According to GGA-PBE, a (11$\bar{2}$0)-oriented VWCN surface [#160] (d$_{slab}$ = 9.1 Å) has an average distance from each atom to its closest neighbor of 1.988 Å, a z$_{max}$ − z$_{min}$ of the slab's atomic positions of 7.691 Å and a shortest interatomic distance of 1.920 Å.
At the DFT-LDA level, hcp Ni [#194] shows a DOS within ~0.2 eV of E$_F$ of 1.960 states/eV per atom, an average Fermi velocity of 2.182 10⁵ m/s, a spin polarization ratio near the Fermi energy of -82.16 % and a maximum local spin moment of 0.637 μB. Experimentally, Ni (Fm-3m) has an ordered moment of 0.62 μB (for Ni, neutron scattering).
According to GGA-PBEsol, Nb$_2$Cr$_2$CN [#99] has a DOS within ~0.2 eV of E$_F$ of 0.427 states/eV per atom, an isotropic shear modulus μ (Hill approximation) of 170.5 GPa, a polycrystalline Young's modulus (Hill) of 429.7 GPa, a C11 of 542.8 GPa, a C12 of 228.9 GPa and a C13 of 156.9 GPa.
At the GGA-PBEsol level, a (110) slab of scandium sulfide (ScS) (~9 Å thick) shows a work function Φ of 3.1 eV.
At the r²SCAN+D3(BJ) level, a sheet of HfSSe [P2/m] (3 layers) shows an electron affinity of 5.2 eV.
According to GGA-PBEsol, a (11$\bar{2}$0)-oriented Zr$_2$CSe surface [#166] (d$_{slab}$ = 6.9 Å) has a surface formation energy of 2.1 J/m2.
At the DFT-LDA level, SnSi$_2$Ge$_3$ [#44] (remark: doubtful: the gap is so narrow that the bands may be inverted) shows an effective mass of electrons of 0.26 m_0.
At the r²SCAN0 level, Sc4InAl2GaN8 [P2/m] (remark: doubtful: it includes the strain energy of another functional's geometry) shows a ΔE$_{mix}$ vs. P2/m Sc$_4$InAl$_3$N$_8$ and P2/m Sc$_4$InGa$_3$N$_8$ of 0.304 meV per atom.
According to DFT-LDA, an ultrathin sheet of ordered In$_{0.5}$Ga$_{0.5}$S [#160] (4 ML) (remark: doubtful) has an electron affinity of 5.7 eV.
According to DFT-LDA, an ultrathin sheet of HfSeTe [#156] (1-layer-thick film) (remark: doubtful) has a work function Φ of 5.1 eV.
At the LAK level, Bi substituting for Zr in HfZrN2 [P-3m1] (1 in 8) shows a DOS within ~0.4 eV of E$_F$ of 0.237 states/eV per atom.
At the PET-MAD-S 1.6 (machine-learned potential) level, titanium platinum silicide (TiPtSi$_2$) [#31] shows an isotropic shear modulus μ (Hill approximation) of 54.27 GPa and a polycrystalline Young's modulus (Hill) of 145.0 GPa.
According to r²SCAN, a (11$\bar{2}$0)-oriented GaAlNP surface [#156] (d$_{slab}$ = 3.5 Å) has an IP of 5.8 eV.
According to HSE, a (11$\bar{2}$0)-oriented β-NaS surface (d$_{slab}$ = 6.7 Å) has an IP of 4.7 eV.
According to MACE-MPA-0 (machine-learned potential), Na2K2H3Cl [I4/mmm] has a volume of 23 Å³ per atom.
At the DFT-LDA level, the (110) surface of alpha-WB [I41/amd] (6.6 Å film) shows an average distance from each atom to its closest neighbor of 1.991 Å, a z$_{max}$ − z$_{min}$ of the slab's atomic positions of 5.348 Å and a shortest interatomic distance of 1.763 Å.
At the GGA-PBE level, the (001) surface of HfTiSi4 [C2/m] (21.7 Å film) shows a DOS within ~0.2 eV of E$_F$ of 0.220 states/eV per atom.
According to PBE+D3(BJ), a sheet of CaH2O2 [P-3m1] (1 layer) has a cleaving energy of 0.5 J/m2.
According to r²SCAN, a sheet of MoReS4 has a DOS within ~0.4 eV of E$_F$ of 0.391 states/eV per atom.
At the revPBE level, V$_{\mathrm{Li}}^{×}$ (next to 4 Ag and 4 Li) in Li$_2$AgSn intermetallic [#216] (32-atom host supercell, chemical potentials taken from the elemental phases) shows a formation energy of 1.3 eV.
According to r²SCAN, V$_{\mathrm{Ge}}^{×}$ in ordered Sn$_{0.5}$Ge$_{0.5}$O$_2$ [#13] (calculated in a cell of 24 atoms) has a total spin moment per cell of 4 μB.
According to DFT-LDA, Sb$_{\mathrm{Se}}$ (next to 2 Hf and 1 Zr) in Hf$_2$ZrSe$_4$Te$_2$ [#12] (dopant: Sb, 8.33%) has a DOS within ~0.4 eV of E$_F$ of 0.296 states/eV per atom.
According to PET-OMat-S+D3(BJ) (machine-learned potential), S substituting for P in BaCa2PAs [P4mm] (1 in 6) has a substitution energy of -1.7 eV.
According to DFT-LDA, Bi$_{\mathrm{Se}}$ (next to 2 Ti and 1 Zr) in ordered Zr$_{0.5}$Ti$_{0.5}$Se$_2$ [#10] (-1.5% equibiaxial strain parallel to (100), Bi doping level 12.5%) has a DOS within ~0.4 eV of E$_F$ of 0.435 states/eV per atom.
According to HSE06@PBE, a (001)-oriented NaCl-type SrO surface (d$_{slab}$ = 13.0 Å) has a theoretical smallest direct gap of 3.810 eV. As measured, bulk SrO (NaCl type, Fm-3m) has a smallest direct gap of 5.79 eV (single crystal, 2 K, direct gap at X point).
At the LAK level, C15 YIr$_2$ shows a DOS within ~0.4 eV of E$_F$ of 0.653 states/eV per atom.
At the r²SCAN level, Pb substituting for Sb in Cu2Sb [P4/nmm] (1 in 8) shows a unit-cell edge length a of 4.007 Å, a cell length c of 6.078 Å, an average distance from the impurity site to the 9 nearest atoms of 2.828 Å and an atomic volume change ΔΩ/Ω$_0$ of 0.696 %.
According to DFT-LDA, aluminum arsenide (AlAs) [#12] has a volume of 23 Å³ per atom. In the lab, AlAs (F-43m) shows a volume of 22.67 Å³/atom (diffraction).
According to r²SCAN, a (010) slab of yttrium hafnium oxide (Y$_2$Hf$_2$O$_7$) [#12] (d$_{slab}$ = 9.4 Å) has a surface formation energy of 1.4 J/m2.
At the GGA-PBE level, ordered Ta$_{0.5}$Nb$_{0.5}$ [#221] shows a S-wave velocity of the polycrystalline material of 1.998 km s⁻¹ and a Debye temperature (elastic) of 255.2 K. As measured, Ta0.5Nb0.5 (alloy, Im-3m) has a Debye temperature of 260 K (calorimetric, low-temperature specific heat).
According to GGA-PBEsol, Mg$_5$Pb intermetallic [#189] has a volume of 23 Å³ per atom.
According to HSE06@PBE, a (0001) slab of indium gallium oxide (InGaO$_3$) [#148] (d$_{slab}$ = 4.7 Å) has a theoretical smallest direct gap of 3.036 eV. As measured, bulk InGaO3 (β-Ga2O3 type, C2/m) has a band gap of 3.3 eV (approximate).